First-principles data

| compound | space group | case | method | remark | result | experiment |
|---|---|---|---|---|---|---|
| ordered Rb$_{0.8}$K$_{0.2}$I | Immm | - | r2SCAN meta-GGA | - | mean atomic volume 49.5 Å³ per atom | - |
| β-Mn-type Mo$_3$Al$_2$C | - | +1.5% biaxial strain in the (110) plane | TM | - | density of states N(E) averaged over approximately E$_F$ ± 0.4 eV 0.654 states/eV per atom | - |
| Co$_3$Ni$_2$ | R-3m | - | DFT-LDA | - | density of states N(E) averaged over approximately E$_F$ ± 0.2 eV 1.223 states/eV per atom; DOS spin polarization near E$_F$ -72.05 %; largest atomic spin magnetic moment 1.579 μ_B | - |
| F | I4/m | - | DFT-LDA | - | calculated minimum direct energy gap 2.805 eV | - |
| BaCa$_2$Cu$_2$Ga$_2$ | R-3m | - | r2SCAN meta-GGA | - | mean atomic volume 26.8 Å³ per atom | - |
| Li$_2$PtAl | F-43m | - | r2SCAN meta-GGA | - | C$_{44}$ 64.11 GPa; Hill-averaged Poisson ratio 0.302; polycrystalline longitudinal sound velocity 4.491 km/s; S-wave velocity of the polycrystalline material 2.390 km/s; elastic-constant Debye temperature T$_D$ 332.2 K | - |
| Mo$_4$Se$_3$ | R-3m | - | PET-OMAD-S (machine-learned potential) | - | E$_{form}$ 0.05 eV per atom | - |
| AuC6F5 | Cmcm | - | HSE06+D3(BJ) | doubtful: it includes the strain energy of another functional's geometry | E$_{form}$ -0.60 eV per atom | - |
| Cu$_6$In$_2$BiSb | P-6m2 | - | PET-OMAD-S (machine-learned potential) | - | mean atomic volume 17.6 Å³ per atom | - |
| TiCu$_2$Ga$_5$ | I4/mmm | - | r2SCAN meta-GGA | - | density 7.574 g/cm^3; average nearest-neighbor distance 2.618 Å; cell length a 3.834 Å; c 15.62 Å; mean distance between the copper site and the 12 closest atoms 2.652 Å | - |
| C$_3$H$_9$ClSi | P2$_1$/m | at 4 GPa | HSE06+BSE | - | lowest direct exciton binding energy 1.410 eV; n$_{BSE}$(589 nm) 1.780 | - |
| Ge$_4$SiC | P3m1 | at 5 GPa | GFN1-xTB (tight binding) | - | mean atomic volume 18.6 Å³ per atom | - |
| UCoGa$_5$ | P4/mmm | - | PET-MAD-S 1.6 (machine-learned potential) | - | mean atomic volume 16.6 Å³ per atom | volume = 17.24 Å³/atom (diffraction) |
| Ru$_2$AgCu$_3$ | Amm2 | +3% uniaxial strain along [001], other dimensions held | r2SCAN meta-GGA | - | calculated band-gap energy 0.00 eV | - |
| MgIrNiIn | F-43m | - | rSCAN | - | density of states N(E) averaged over approximately E$_F$ ± 0.2 eV 0.462 states/eV per atom; mean carrier speed at the Fermi energy 5.177 10⁵ m/s | - |
| Sc$_5$Ag$_4$Al | P4/mmm | +0.75% biaxial strain in the (100) plane | PET-OMat-S (machine-learned potential) | - | mean atomic volume 20.2 Å³ per atom | - |
| LiCuHgSiS$_4$ | I-4 | - | HSE06 hybrid DFT | - | calculated band-gap energy 2.20 eV | - |
| HfSnSe$_2$Te$_2$ | Cm | - | r²SCAN+D3(BJ) | - | density 6.667 g/cm^3; average nearest-neighbor distance 2.741 Å; cell length a 14.78 Å; b lattice parameter 3.833 Å; c 6.993 Å; conventional unit cell angle β 116.8 deg | - |
| Mg$_2$CdZn$_2$Se$_5$ | I-4m2 | - | r2SCAN meta-GGA | - | E$_{form}$ -1.06 eV per atom | - |
| UPb | P4/mmm | - | GGA-PBEsol | - | lowest zone-centre optic mode frequency (negative when imaginary) 69.43 cm⁻¹ | - |
| monoclinic purple tungsten oxide | - | -0.75% biaxial strain in the (001) plane | r2SCAN meta-GGA | - | cell length a 13.95 Å; b lattice parameter 3.757 Å; c 17.79 Å; density 7.784 g/cm^3; average nearest-neighbor distance 1.880 Å; minimum first-shell distance around W 1.777 Å | W18O49 (P2/m): a = 18.318, b = 3.783, c = 14.028 Å (diffraction structure refinement, on the paper's own axes); W18O49 (γ-tungsten oxide (WO2.72), monoclinic, P2/m): density = 7.78 g/cm³ (X-ray) |
| SrAgO$_2$ | Cmmm | - | vdW-DF-cx | - | density of states N(E) averaged over approximately E$_F$ ± 0.2 eV 0.199 states/eV per atom | - |
| Zr4TaN4 | I4/m | +1% biaxial strain in the (001) plane | r2SCAN meta-GGA | - | (001) out-of-plane strain -0.458 % | - |
| MgZn$_5$Se$_2$Te$_4$ | P3m1 | -2.4% biaxial strain in the (0001) plane | HSE06 hybrid DFT | - | mean atomic volume 26.8 Å³ per atom | - |
| Zr$_2$WAl$_2$ | P4/mbm | - | r2SCAN meta-GGA | - | E$_{form}$ -0.26 eV per atom | - |
| V4Nb | R-3m | - | MACE-MPA-0 (machine-learned potential) | without LO-TO splitting | maximum zone-center phonon frequency (no LO-TO splitting) 247 cm⁻¹ | - |
| Mn$_4$FeRu$_3$Ni$_4$Sn$_4$ | P-43m | - | r2SCAN meta-GGA | - | E$_{form}$ -0.19 eV per atom | - |
| Mn$_3$Cr$_5$Fe$_3$Si$_5$ | R3m | -1.5% biaxial strain in the (0001) plane | r²SCAN+rVV10 | doubtful: the cells may be in different spin or electronic states, so their differences needn't come from the stated change | density of states N(E) averaged over approximately E$_F$ ± 0.4 eV 0.520 states/eV per atom | - |
| Zr$_2$WGe$_6$ | C222 | - | r²SCAN+SOC | - | calculated band-gap energy 0.00 eV | - |
| Ti6NbAl5 | Cmmm | +0.8% biaxial strain in the (010) plane | PET-OMAD-S (machine-learned potential) | - | total energy per atom referenced to zero strain 1.472 meV per atom; average in-plane normal stress (+ tensile, − compressive) 1.786 GPa | - |
| fcc Ar | Fm-3m | at 1.5 GPa | DFT-LDA | doubtful: the pseudopotential, basis or grid may have caused an error | mean atomic volume 25.7 Å³ per atom | - |
| MnAu$_3$ | Pm-3m | - | SevenNet-l3i5 (machine-learned potential) | not the ground state | incompressibility 130 GPa | - |